Simulation summary

r2SCAN meta-GGA run on CrCl2 (Pnnm) finished: volume = 23.2 Å³/atom; vs experiment: volume 22.88 Å³/atom (diffraction)